Formula	Space group	Case	Theory	Remark	Result	experimental value
Li6Ba2Mg	C2/m	neutral Mg vacancy, Mg-rich	r2SCAN+rVV10	-	defect formation energy 0.3 eV	-
NiCrTe2 (nickel chromium telluride)	P21/c, no. 14	(100) facet	r2SCAN+rVV10	-	work function 4.6 eV	-
ScHf2Sb	Cmcm	temperature: 1800	PET-MAD	-	difference between the largest and the smallest expansion along the cell's axes, from 300 K to 1800 K, in dynamics under a universal potential 1.1 10⁻⁶/K	-
Pb2Se5	P1	-	HSE06 with spin-orbit coupling	-	calculated band gap 0.6 eV	-
KCu4S4 (potassium copper sulfide)	P-3m1, no. 164	(11-20) facet	DFT-r2SCAN	-	work function 4.3 eV	-
cubic germanium telluride	Fm-3m, no. 225	-	r2SCANh	-	energy of formation 0.0 eV/atom	GeTe (R3m): formation enthalpy = -32.64 kJ/mol (298 K)
intermetallic ZrCoCu	Cmcm, no. 63	-	DFT-r2SCAN	-	density 8.18 g/cm³; energy above competing phases 90 meV/atom; cohesive energy 4.93 eV/atom; states at Fermi level 0.73 per eV per atom	-
Sr2ZnGe2O7	P-421m, no. 113	-	DFT-r2SCAN	-	calculated band gap 3.8 eV	band gap = 4.31 eV (powder, 295 K, diffuse reflectance)
In27SbP26	F-43m, no. 216	-	r2SCAN+rVV10	-	shear modulus 33 GPa; Young's modulus 86 GPa	-
intermetallic MoCr7	R-3m, no. 166	-	DFT-PBEsol	-	energy of formation 0.1 eV/atom	-
intermetallic ScHf	P-6m2, no. 187	compare: elements	DFT-PBEsol	-	band gap in PBEsol 0.00 eV	-
Rb7KNa4Ce4F24	P1, no. 1	-	r2SCAN+U	the magnetic order is undecided	net moment 0.1 μB/atom	-
mullite-type Bi2Al4O9	-	-	DFT-r2SCAN	-	depth of the self-trapped electron's level 1.19 eV; electron self-trapping energy 0.15 eV; self-trapping energy of an electron on a metal or metalloid 0.15 eV	-
PtSnO4 (platinum tin oxide)	I41md, no. 109	-	DFT-HSE06	-	volume 11 Å³/atom	-
SrZn4Ge3 (strontium zinc germanide)	P4/mmm, no. 123	-	DFT-r2SCAN	-	mean energy of a set of vacancies 0.47 eV	-
Ag4(SO4)Te	P213	-	DFT-HSE06	-	calculated least direct gap 1.89 eV; calculated band gap with spin-orbit coupling 1.73 eV	-
CdGa4As4Se	R3m, no. 160	-	DFT-r2SCAN	-	density 5.37 g/cm³; energy above competing phases 24 meV/atom; cohesive energy 3.14 eV/atom	-
C15 HfNi2	Fd-3m	(311) surface	DFT-r2SCAN	on (311), N next to Hf, H to Hf and Ni	barrier to splitting adsorbed NH3 in r2SCAN 0.69 eV; transition-state energy for splitting NH3 in r2SCAN -0.748 eV	-
cubic pyrochlore yttrium pyrogermanate	-	-	PBE0	-	calculated band gap 6.0 eV	-
PbHgB4C16N16	P-3m1	-	HSE06+D3	-	volume 17 Å³/atom	-
Ba4Zn	I4/mmm	-	DFT-r2SCAN	-	net moment 0.0 μB/atom	-
silver indium molybdate (AgInMo2O8)	C2, no. 5	-	DFT-HSE06	-	energy of the cheapest swap of two unlike atoms -0.96 eV	-
SrRuO4 (strontium ruthenium oxide)	I41/a, no. 88	-	DFT-r2SCAN	-	mean linear thermal expansion at 300 K in the full quasi-harmonic approximation by r2SCAN 9.3 10⁻⁶/K; share of the positive part of the expansion at 300 K that modes with a negative Grüneisen parameter cancel, by r2SCAN 10 %	-
RbGe26Te27	Fm-3m, no. 225	no spin	HSEsol	-	calculated band gap 0.0 eV	-